Simulation summary

With r²SCAN, we obtain for SrCa2Au (P4/mmm) a lattice parameter along the a axis of 3.757 Å and a cell length c of 9.835 Å. With r²SCAN, we obtain for a Nb2W3Mo4(10-10) slab (P-3m1) (d_slab = 7.7 Å) an average distance from each atom to its closest neighbor of 2.611 Å, a distance between the top and bottom atomic planes of the slab of 6.321 Å and a minimum nearest-neighbour distance of 2.525 Å. Calculations on a Hf5VRu4(110) slab (P4/mmm) (d_slab = 9.1 Å) with GGA-PBEsol (remark: doubtful) yield a total magnetic moment per atom of 0.04 μB per atom. Calculations on Hf2ZrNbN4 (P-6m2) with GGA-PBEsol yield a density of states within about 0.4 eV of the Fermi energy of 0.338 states/eV per atom. With PBEsol+D3, we obtain for Mg substituting for In in InAl5As6 (C2) (1 in 4) (remark: doubtful: it includes the strain energy of another functional's geometry) a substitution energy E_sub of 0.16 eV. With BEEF-vdW, we obtain for a TiVN(100) slab (P4/nmm) (d_slab = 6.0 Å) a γ_surf of 2.73 J m-2. Calculations on W5S7Se3 (Cm) with HSE06+D3(BJ) yield a computed largest energy gap near the Fermi level of 1.563 eV and a computed energy separation between the highest filled and lowest empty states of 1.563 eV. Measurements on WS1.4Se0.6 (alloy, P63/mmc) find an optical gap of 1.81 eV (1 layer, micro-photoluminescence peak). With r2SCAN+D3(BJ), we obtain for Ti3Br5Cl (Cm) an E_mix (ref. TiCl2 and TiBr2, both R3m) of 4.321 meV/atom. With vdW-DF-C09, we obtain for ScTi3Fe8 (R3m) (remark: doubtful) a density of states within about 0.4 eV of the Fermi energy of 0.955 states/eV per atom, an electron spin polarization in an energy window around EF of -5.51 % and a largest on-site spin moment of 1.817 μ_B. Calculations on the neutral Zn vacancy in La8AuZn2 (P-1) (33 atoms per supercell, pure elements as reference) with HSE (remark: doubtful: it includes the strain energy of another functional's geometry) yield a ΔEf of 1.24 eV. Calculations on zinc silicate-V with r2SCAN0 yield a computed largest energy gap near the Fermi level of 5.550 eV and a computed energy separation between the highest filled and lowest empty states of 5.550 eV. As measured, Zn2SiO4 (willemite, R-3) has a band gap of 5.4 eV. Calculations on a Ru2BiO6(11-20) slab (P-31m) (d_slab = 7.8 Å) with r²SCAN yield a density of states within about 0.2 eV of the Fermi energy of 0.751 states/eV per atom. With EAM (force field), we obtain for the (11-20) surface of Co4Pt2Cu (R-3m) (3.9 Å film) a γ_surf of 2.49 J m-2. Calculations on a Cd3HgS4(010) slab (Pmn2_1) (d_slab = 14.3 Å) with HSEsol yield a computed band gap of 1.90 eV. Calculations on LuScC3N6 (R3) with GGA-PBEsol yield a K0 of 79 GPa. Calculations on Sr2Ir3PtGa4 (P-4m2) with HSE12 yield a density of states within about 0.4 eV of the Fermi energy of 0.269 states/eV per atom.